{"compound": "BiGeSbTe4", "space_group": "R3m, No. 160", "system": "two-dimensional structure, thickness 1 layer", "method": "r2SCAN+rVV10", "remark": "doubtful: it includes the strain energy of another functional's geometry", "formation energy [eV per atom]": -0.10}
{"compound": "GaLiS2", "space_group": "P-3m1, No. 164", "method": "PET-OMAD-S (machine-learned potential)", "formation energy [eV per atom]": -0.93}
{"compound": "As2Ga3Sb", "space_group": "I-4m2, No. 119", "method": "PBE+D3(BJ)", "remark": "doubtful: it includes the strain energy of another functional's geometry", "formation energy [eV per atom]": -0.21}
{"compound": "C3Hf2Ti", "space_group": "Immm, No. 71", "method": "WC", "remark": "doubtful: it includes the strain energy of another functional's geometry", "formation energy [eV per atom]": -1.01}
{"compound": "rock-salt TaC", "space_group": "Fm-3m", "experiment": "formation enthalpy -142.7 kJ/mol (298.15 K)", "method": "DFT (LDA)", "remark": "doubtful: it includes the strain energy of another functional's geometry", "formation energy [eV per atom]": -0.73}
{"compound": "MgZn5O6", "space_group": "P-3m1", "method": "DFT-PBE", "formation energy [eV per atom]": -1.51}
{"compound": "NbO3SeTa", "space_group": "P31m, No. 157", "method": "PBE+D3(BJ)", "formation energy [eV per atom]": -1.81}
{"compound": "PtSeTe", "space_group": "P3m1, No. 156", "method": "DFT-r2SCAN", "remark": "doubtful: it includes the strain energy of another functional's geometry", "formation energy [eV per atom]": -0.41}
{"compound": "Ti2HgSn", "space_group": "Pmmm", "method": "DFT (LDA)", "remark": "doubtful: it includes the strain energy of another functional's geometry", "formation energy [eV per atom]": -0.26}
{"compound": "Cu9Ni", "space_group": "P-6m2, No. 187", "method": "PET-OMat-S (machine-learned potential)", "formation energy [eV per atom]": 0.01}
{"compound": "TiTaRu2", "space_group": "P4/mmm", "method": "DFT-PBEsol", "formation energy [eV per atom]": -0.53}
{"compound": "Ni2Pd3PtSi3", "space_group": "Amm2, No. 38", "method": "DFT (LDA)", "remark": "doubtful: it includes the strain energy of another functional's geometry", "formation energy [eV per atom]": -0.62}
{"compound": "ordered Sb2Se1.5Te1.5", "space_group": "P-1, No. 2", "method": "PBE+D3(BJ)", "formation energy [eV per atom]": -0.18}
{"compound": "CGeSi4Sn2", "space_group": "Cm, No. 8", "method": "DFT-r2SCAN", "formation energy [eV per atom]": 0.29}
{"compound": "ordered In0.5Ga0.5Se", "space_group": "P6_3mc, No. 186", "system": "two-dimensional structure, thickness 1 layer", "method": "DFT (LDA)", "formation energy [eV per atom]": -0.47}
{"compound": "ordered Ge0.3Si0.7", "space_group": "Imm2, No. 44", "method": "DFT-r2SCAN", "remark": "doubtful: it includes the strain energy of another functional's geometry", "formation energy [eV per atom]": 0.02}
{"compound": "CoGe4La4Mn7", "space_group": "R3m, No. 160", "method": "DFT-r2SCAN", "remark": "doubtful: it includes the strain energy of another functional's geometry", "formation energy [eV per atom]": -0.01}
{"compound": "CdRh2Sn", "space_group": "Fm-3m, No. 225", "method": "DFT-PBE", "remark": "doubtful: it includes the strain energy of another functional's geometry", "formation energy [eV per atom]": -0.20}
{"compound": "Sr2GaSbO6", "space_group": "I4/m", "method": "DFT-PBEsol", "formation energy [eV per atom]": -2.31}
{"compound": "Y3Sb2P", "space_group": "Immm", "method": "MACE-MPA-0 (machine-learned potential)", "formation energy [eV per atom]": -1.28}
{"compound": "ordered Mg0.75Cd0.125Zn0.125O", "space_group": "P2/m, No. 10", "method": "DFT-PBEsol", "formation energy [eV per atom]": -2.39}
{"compound": "Cu2ScInW4O16", "space_group": "C2", "method": "DFT-PBE", "remark": "doubtful: it includes the strain energy of another functional's geometry", "formation energy [eV per atom]": -1.99}
{"compound": "CaCr2O4", "space_group": "Fd-3m", "experiment": "CaCr2O4 (Pnma): formation enthalpy -1830 kJ/mol (298 K, thermochemical tables)", "method": "DFT-PBEsol", "formation energy [eV per atom]": -2.31}
{"compound": "GeSi10Sn", "space_group": "Cm, No. 8", "method": "DFT-PBEsol", "formation energy [eV per atom]": 0.06}